Calculated properties

According to r²SCAN+DMFT at 600 K with a fixed double counting, paramagnetic, Co3GaGe3 (space group F222) (double counting: fixed, bands: r2scan, kelvin: 600) has a paramagnet's gap by DMFT of 0.0 eV, a mass enhancement by DMFT of 1.23, an electronic heat capacity coefficient γ by DMFT, per formula unit of 1.8 mJ/(mol K²), a paramagnet's largest lasting local moment along one axis by DMFT of 0.04 μB and a largest instantaneous local moment along one axis by DMFT of 1.35 μB.

At the PBEsol+DMFT at 600 K with a fixed double counting, paramagnetic level, FeCo2Pd2Pt (space group No. 65) shows a paramagnet's gap by DMFT of 0.0 eV, a largest instantaneous local moment along one axis by DMFT of 3.01 μB and a paramagnet's largest lasting local moment along one axis by DMFT of 2.86 μB.

At the r²SCAN+DMFT at 600 K with a fixed double counting, paramagnetic level, Mn2GeC (space group P63/mmc) (double counting: fixed, bands: r2scan, kelvin: 600) shows a paramagnet's gap by DMFT of 0.0 eV, a lasting local moment by DMFT of 1.30 μB and an instantaneous local moment by DMFT of 2.29 μB.

At the r²SCAN+DMFT at 600 K with a fixed double counting, paramagnetic level, CrFe7Be15Si (space group No. 160) (double counting: fixed, bands: r2scan, kelvin: 600) shows a paramagnet's gap by DMFT of 0.0 eV, a paramagnet's largest lasting local moment along one axis by DMFT of 0.90 μB and a largest instantaneous local moment along one axis by DMFT of 2.15 μB.

According to PBEsol+DMFT at 600 K with a fixed double counting, paramagnetic, CoPdSb (space group P4/nmm) has a paramagnet's gap by DMFT of 0.0 eV, a mass enhancement by DMFT of 1.31, an electronic heat capacity coefficient γ by DMFT, per formula unit of 2.2 mJ/(mol K²), a largest instantaneous local moment along one axis by DMFT of 1.40 μB and a paramagnet's largest lasting local moment along one axis by DMFT of 0.13 μB.

According to PBEsol+DMFT at 600 K with a fixed double counting, paramagnetic, NiPt5In2 (space group I4/mmm) (double counting: fixed, kelvin: 600) has a paramagnet's gap by DMFT of 0.0 eV, a mass enhancement by DMFT of 1.80, an electronic heat capacity coefficient γ by DMFT, per formula unit of 29.9 mJ/(mol K²), a paramagnet's largest lasting local moment along one axis by DMFT of 0.60 μB and a largest instantaneous local moment along one axis by DMFT of 1.04 μB.

At the r²SCAN+DMFT at 600 K with a fixed double counting, paramagnetic level, CoNi6 (space group P-6m2) (double counting: fixed, bands: r2scan, kelvin: 600) shows a paramagnet's gap by DMFT of 0.0 eV, a paramagnet's largest lasting local moment along one axis by DMFT of 1.46 μB and a largest instantaneous local moment along one axis by DMFT of 1.81 μB.

At the r²SCAN+DMFT at 600 K with a fixed double counting, paramagnetic level, Mn3P (space group No. 139) (double counting: fixed, bands: r2scan, kelvin: 600) shows a paramagnet's gap by DMFT of 0.0 eV, a lasting local moment by DMFT of 1.51 μB and a largest instantaneous local moment along one axis by DMFT of 2.40 μB. In the lab, Mn3P (I-4) shows a band gap of 0 eV (a metal, no gap).

At the r²SCAN+DMFT at 600 K, paramagnetic level, V2Cr4Ga3N3 (space group No. 63) (double counting: following, bands: r2scan, kelvin: 600) shows a paramagnet's gap by DMFT of 0.0 eV and a largest instantaneous local moment along one axis by DMFT of 2.53 μB.

According to PBEsol+DMFT at 600 K with a fixed double counting, paramagnetic, TiMn2 (space group No. 166) has a paramagnet's gap by DMFT of 0.0 eV, a mass enhancement by DMFT of 1.93, an electronic heat capacity coefficient γ by DMFT, per formula unit of 27.8 mJ/(mol K²), a largest instantaneous local moment along one axis by DMFT of 2.29 μB and a paramagnet's largest lasting local moment along one axis by DMFT of 1.00 μB.

At the PBEsol+DMFT at 600 K with a fixed double counting, paramagnetic level, CaNiPd2 (space group P4/mmm) (double counting: fixed, bands: pbesol, kelvin: 600) shows a paramagnet's gap by DMFT of 0.0 eV, a mass enhancement by DMFT of 2.56, an electronic heat capacity coefficient γ by DMFT, per formula unit of 32.2 mJ/(mol K²), a paramagnet's largest lasting local moment along one axis by DMFT of 0.59 μB and a largest instantaneous local moment along one axis by DMFT of 0.99 μB.

At the PBEsol+DMFT at 600 K with a fixed double counting, paramagnetic level, CoPtBe2 (space group No. 225) (double counting: fixed, bands: pbesol, kelvin: 600) shows a paramagnet's gap by DMFT of 0.0 eV, a mass enhancement by DMFT of 1.40, an electronic heat capacity coefficient γ by DMFT, per formula unit of 3.7 mJ/(mol K²), a paramagnet's largest lasting local moment along one axis by DMFT of 0.20 μB and a largest instantaneous local moment along one axis by DMFT of 1.31 μB.

At the PBEsol+DMFT at 600 K, paramagnetic level, K3Na2Sr3Nb4Mo4O24 (space group No. 5) (double counting: following, bands: pbesol, kelvin: 600) shows a paramagnet's gap by DMFT of 0.0 eV, a mass enhancement by DMFT of 1.60, an electronic heat capacity coefficient γ by DMFT, per formula unit of 72.3 mJ/(mol K²), a paramagnet's largest lasting local moment along one axis by DMFT of 0.70 μB and a largest instantaneous local moment along one axis by DMFT of 1.78 μB.

According to r²SCAN+DMFT at 600 K, paramagnetic, Ca3LaCo4N4 (space group P-42m) (double counting: following, bands: r2scan, kelvin: 600) has a paramagnet's gap by DMFT of 0.0 eV, a paramagnet's largest lasting local moment along one axis by DMFT of 0.90 μB and a largest instantaneous local moment along one axis by DMFT of 1.63 μB.

At the r²SCAN+DMFT at 600 K, paramagnetic level, Rh3RuO8 (space group No. 71) (double counting: following, bands: r2scan, kelvin: 600) shows a paramagnet's gap by DMFT of 0.0 eV, a paramagnet's largest lasting local moment along one axis by DMFT of 1.48 μB and a largest instantaneous local moment along one axis by DMFT of 2.14 μB.

According to PBEsol+DMFT at 600 K with a fixed double counting, paramagnetic, Hf3Co2Pd13Sn2 (space group No. 12) (double counting: fixed, bands: pbesol, kelvin: 600) has a paramagnet's gap by DMFT of 0.0 eV, a mass enhancement by DMFT of 1.89, an electronic heat capacity coefficient γ by DMFT, per formula unit of 49.4 mJ/(mol K²), a paramagnet's largest lasting local moment along one axis by DMFT of 0.83 μB and a largest instantaneous local moment along one axis by DMFT of 1.59 μB.